Computed values

## zero-dimensional perovskite tetracesium lead hexabromide
r²SCANh results
volume: 43.7 Å³ per atom
experiment: volume = 42.74 Å³/atom (293 K, diffraction)

## inverse spinel cobalt gallate [Imma]
r²SCAN+rVV10 results
spin moment of Co: 2.52 μB

## sodium metaborate (NaBO2) [R-3c], at the r²SCAN equilibrium geometry
diffusion Monte Carlo results
cohesive energy: 5.65 eV per atom

## chalcopyrite CuGaS2 [I-42d], on the r2SCAN+rVV10 structure
r2SCAN meta-GGA results
electronic permittivity: 7.41
experiment: electronic permittivity = 6.15 (298 K)

## calcium gadolinium oxoborate (Ca4GdO(BO3)3) [Cm]
optB88-vdW results
formation energy: -3.26 eV per atom

## Cs2PdSe8 [I41/acd], on the r2SCAN+rVV10 structure
HSE06 hybrid DFT results
calculated least direct gap: 2.05 eV

## dolomite CaMg(CO3)2 [R-3]
HSE06+D3 results
volume: 10.5 Å³ per atom
experiment: volume = 10.71 Å³/atom (diffraction)

## delta-TiH2 [Fm-3m]
vdW-DF2 results
formation energy: -0.41 eV per atom
experiment: formation enthalpy = -144 kJ/mol, or -0.497 eV/atom (cubic, 298 K)

## aluminium arsenide (AlAs), at the r²SCAN equilibrium geometry
G0W0 from HSE06 results
calculated least direct gap: 3.32 eV
experiment: smallest direct gap = 3.03 eV (zincblende, 300 K, excitonic gap, photoluminescence)

## 1T-vanadium(IV) selenide
revPBE+D3 results
lattice constant a: 3.275 Å
lattice constant c: 5.777 Å
experiment: a = 3.355, c = 6.134 Å (CdI2 type)

## double perovskite Ba2YbTaO6
revPBE results
remark: in its own antiferromagnetic order
net magnetic moment: 0.00 μB per atom

## Ca3Fe2Si3O12 [Ia-3d]
PBE+U results
elastic constant C33: 247 GPa
elastic constant C44: 72.3 GPa
elastic constant C66: 72.3 GPa
experiment: C44 = 85 GPa (andradite, garnet, single crystal, 298 K, 96 mol% andradite)

## calcite CaCO3 [R-3c]
r²SCAN, at 300 K with vibrations results
volume: 12.4 Å³ per atom
experiment: volume = 12.20 Å³/atom (diffraction)

## RbCuZrS3 [Cmcm]
DFT (PBE) results
lattice constant a: 3.780 Å
lattice constant b: 14.955 Å
lattice constant c: 9.845 Å
experiment: a = 3.76 Å (single crystal, 293 K, single-crystal X-ray diffraction, on the paper's own axes)

## mercury thioindate thiospinel
BEEF-vdW results
lattice constant a: 11.119 Å
experiment: a = 10.812 Å

## α-dibismuth trimolybdenum dodecaoxide
DFT (PBE) results
remark: it relaxed far from the starting structure
volume: 15.2 Å³ per atom
experiment: volume = 14.13 Å³/atom (296 K, diffraction)

## Ce3Pd3Bi4 [I-43d]
r2SCAN meta-GGA results
volume: 25.8 Å³ per atom

## chalcopyrite silver gallium disulfide [I-42d]
r2SCAN meta-GGA results
highest phonon at Γ with LO-TO splitting: 390 cm⁻¹

## CsSmCdSe3 [Cmcm]
DFT (PBEsol) results
lattice constant a: 4.276 Å
lattice constant b: 15.840 Å
lattice constant c: 11.116 Å
experiment: a = 4.3, b = 15.779, c = 11.201 Å (153 K, diffraction, on the paper's own axes)

## ceria (CeO2) [Fm-3m]
BLYP results
remark: of the electrons alone, at long wavelengths
refractive index: 2.82
birefringence: 0.000
experiment: refractive index = 2.2 (fluorite, infrared)

## B19 TiPt [Pmma]
RPBE results
volume: 16.0 Å³ per atom
experiment: TiPt (Pm-3m): volume = 16.26 Å³/atom (diffraction)

## rock-salt lead monoselenide [Fm-3m]
rVV10 results
formation energy: -0.57 eV per atom
experiment: formation enthalpy = -98.5 kJ/mol (298.15 K, mean of electrochemical cell and calorimetry values)

## TmZn [Pm-3m]
vdW-DF2 results
bulk modulus: 58 GPa
experiment: bulk modulus = 70.7 GPa (300 K)

## GdAs [Fm-3m]
AM05 results
lattice constant a: 5.809 Å
experiment: a = 5.86 Å (NaCl structure)

## antifluorite K2O [Fm-3m]
revPBE results
calculated least direct gap: 2.06 eV

## Fe2Mo3O8 [P63mc]
r²SCAN+U results
spin moment of Fe: 3.45 μB
spin moment of Mo: 0.01 μB
experiment: ordered moment = 4.61 μB (hexagonal polar, for Fe, 1.7 K, neutron powder diffraction)

## cristobalite-like boron orthophosphate
PBE0 results
calculated least direct gap: 10.41 eV

## ilmenite iron titanium trioxide [R-3]
HSEsol results
net magnetic moment: 0.80 μB per atom

## rock-salt lithium bromide
PBEsol, at 300 K with vibrations, on the crystal relaxed again in that results
volume: 20.8 Å³ per atom
experiment: volume = 20.81 Å³/atom (diffraction)

## Ba2TbNbO6 [I4/m]
RPBE results
remark: of the electrons alone, at long wavelengths
refractive index: 2.19
birefringence: 0.0165

## tetraindium tritelluride (In4Te3) [Pnnm], cell and ions relaxed in r2SCAN+rVV10
evGW0 results
calculated band gap: 0.60 eV
experiment: band gap = 0.48 eV

## L10 iron platinum
r²SCAN+D4 results
formation energy: -0.33 eV per atom
experiment: formation enthalpy = -45.9 kJ/mol, or -0.238 eV per atom (give or take 0.02)